First-principles data

r2SCAN+D3(BJ) run on Ta3NbS7Se in P3m1, I incorporated on the Se sublattice, 1-in-4 replacement (remark: doubtful: the cells may differ in a second way, such as a distortion that only some of them made, so their differences needn't come from the stated change) finished: density of states within about 0.4 eV of the Fermi level = 0.516 states/eV per atom
PW91 run on PtPI in P3m1, sheet, 2 layers (remark: doubtful) finished: work function = 4.13 eV
LDA run on InAlO3(10-10) slab in P63/mmc, d_slab = 5.6 Å finished: electron affinity = 4.94 eV
PBE run on B1 lithium chloride(110) slab, d_slab = 14.3 Å finished: surface energy = 0.30 J/m²
PBEsol run on SnGe4Te5 in Cm finished: shortest distance between two atoms = 2.837 Å
r2SCAN+rVV10 run on Sb2SeTe2 in R3m, sheet, 2 layers (remark: doubtful) finished: ionization energy = 4.48 eV
SCAN run on Sn3GeN2Br2, sheet (remark: doubtful: it includes the strain energy of another functional's geometry) finished: formation energy = -0.12 eV per atom
PBEsol run on NbSiC2(10-10) slab in P63mc, d_slab = 13.7 Å (remark: doubtful: it includes the strain energy of another functional's geometry) finished: surface energy = 1.68 J/m²
optB86b-vdW run on rutile rhodium dioxide finished: density of states within about 0.4 eV of the Fermi level = 0.581 states/eV per atom
PBEsol run on KLuF4 in R-3m finished: electron effective mass = 0.53 electron masses
PBEsol run on NaBaBi in P31m finished: lattice constant a = 8.566 Å, lattice constant c = 5.106 Å
MACE-MPA-0 (machine-learned potential) run on Hf4CN2 in I-4m2, As incorporated on the N sublattice (site 1 of 2), 1-in-10 replacement finished: substitution energy = 3.99 eV
PBE run on TaWSSe3 in P3m1, neutral interstitial O, 24-atom host supercell (remark: doubtful: the average over energy may be far from the value at the Fermi level itself, and can even change the other way) finished: density of states within about 0.4 eV of the Fermi level = 0.235 states/eV per atom
r2SCAN+D4 run on In4GaBP3As3 in Cm (remark: doubtful: it includes the strain energy of another functional's geometry) finished: energy of mixing from In4Ga2P3As3 and In4B2P3As3 in the Cm structure = 5.574 meV/atom
PBEsol run on MgZnCd2O4 in Pm finished: volume = 13.9 Å³ per atom
PBEsol run on Cs3RbBr2I2 in R-3m, Te incorporated on the I sublattice, 1-in-8 replacement finished: net spin moment of the cell = 1 μB
PBEsol run on ordered Mg0.4Zn0.6O in Cm, Ag incorporated on the Zn sublattice (site 3 of 3), 1-in-9 replacement finished: net spin moment of the cell = 0.997 μB, largest spin moment on one atom = 0.289 μB
PBEsol run on Cs4RhCuC4(11-20) slab in P-3m1, d_slab = 11.2 Å finished: ionization energy = 2.10 eV
PBEsol run on HfSTe, sheet, biaxially strained in-plane by +2.4% finished: electron affinity = 4.67 eV
PBE run on LaYP2O8 in I-4m2 (remark: doubtful) finished: hole mass (harmonic mean over directions) = 3.438 m_e
rev-vdW-DF2 run on zinc tin antimonide in Fdd2 finished: theoretical band gap = 0.00 eV; vs experiment: ZnSnSb2 (phase not stated): band gap 0.4 eV (298 K)
SevenNet-0 (machine-learned potential) run on Sr2HfTiO6 in I4/m, (100) surface, 5.6 Å film finished: surface energy = 0.83 J/m²
PET-OMat-S (machine-learned potential) run on WC-type molybdenum phosphide finished: volume = 14.5 Å³ per atom; vs experiment: volume 14.35 Å³/atom (diffraction)
PBE run on delta′-NbN in P63/mmc, Ta substituting for Nb, 1 in 18 finished: lattice constant a = 2.984 Å, lattice constant c = 5.566 Å, mean distance from the doped site to its 6 nearest neighbours = 2.200 Å, change in volume per atom = 0.007 %
PBEsol run on wolframite-type scandium tantalate(001) slab, d_slab = 10.2 Å finished: mean distance to the nearest neighbour = 1.929 Å, distance between the film's outermost nuclei = 9.335 Å, shortest distance between two atoms = 1.839 Å
PBE+D3 run on MgHgZn3S5 in R3m finished: electron effective mass = 0.17 electron masses
LDA run on Ge2N2O(010) slab in Cmc21, d_slab = 5.8 Å finished: ionization energy = 6.57 eV
HSE06 run on ScInGa2O6 in R3 finished: theoretical band gap = 4.51 eV
HSEsol run on indium monosulfide, sheet finished: ionization energy = 6.99 eV
PBEsol run on MnFe3(11-20) slab in P-6m2, d_slab = 7.3 Å (remark: doubtful) finished: surface energy = 4.10 J/m²
HSE06 run on ZrSnS2Se2 in Pm, sheet, 1 layer thick (remark: doubtful) finished: electron affinity = 6.03 eV
LDA run on AgLiCl2(10-10) slab in R-3m, d_slab = 8.6 Å (remark: doubtful: it includes the strain energy of another functional's geometry) finished: surface energy = 0.35 J/m²